SOGGA gives CrGaMn2 (Fm-3m, cubic) (+2.4% biaxial strain parallel to (001)) (remark: doubtful) a magnetic moment per atom of 0.3 μ_B/atom.

r2SCAN-L predicts that CoCu2Ni (P4/mmm, tetragonal) has a magnetic moment per atom of 0.6 μ_B/atom.

HSE06 hybrid DFT gives GdCuO2 (P63/mmc) a magnetic moment per atom of 1.8 μ_B/atom.

DFT (PBEsol) predicts that Co3Cu (I4/mmm, tetragonal) has a magnetic moment per atom of 1.2 μ_B/atom.

DFT (PBEsol) predicts that CrGe4 (Im-3m, cubic) has a magnetic moment per atom of 0.3 μ_B/atom.

BLYP gives Br6NbV (I4/mmm, tetragonal) a magnetic moment per atom of 0.0 μ_B/atom.

DFT (PBEsol) gives CoGaMn2 (F-43m, cubic) (+3.6% biaxial strain parallel to (001)) (remark: doubtful) a magnetic moment per atom of 0.5 μ_B/atom. Experimentally, unstrained CoGaMn2 (F-43m) has a saturation moment per atom of 0.525 μB (5 K, magnetometry).

HSE06 hybrid DFT predicts that VZnGa2 (P4/mmm) has a magnetic moment per atom of 0.4 μ_B/atom.

B3LYP predicts that As2CuHg2O8 (P-1, triclinic) has a magnetic moment per atom of 0.1 μ_B/atom.

r2SCAN+rVV10 gives Cr2NiPdPt4 (I4/mmm, tetragonal) a magnetic moment per atom of 0.9 μ_B/atom.

r2SCAN meta-GGA gives MnRh2Ta (P4/mmm, tetragonal) (remark: doubtful: it relaxed to a cell whose proportions differ from the given one's by over 8%) a magnetic moment per atom of 1.0 μ_B/atom.

MS-B86bl predicts that Ba2LaO6Ru (P-1, triclinic) (under 8 GPa pressure) (remark: not the ground state) has a magnetic moment per atom of 0.3 μ_B/atom.

r2SCAN meta-GGA predicts that CoPt8 (I4/mmm) (+1.5% biaxial strain in the (001) plane, other dimensions held) has a magnetic moment per atom of 0.5 μ_B/atom.

AM05 gives AgCo2Zr2 (C2/m, monoclinic) a magnetic moment per atom of 0.1 μ_B/atom.

DFT-LDA predicts that MgVFe4 (F-43m) (on the lattice of MgTiFe4) (remark: doubtful) has a magnetic moment per atom of 1.0 μ_B/atom.

PBEsol+U predicts that BaMnO6W (P312, trigonal) (uniaxially strained by +2% along [11-20]) has a magnetic moment per atom of 0.3 μ_B/atom.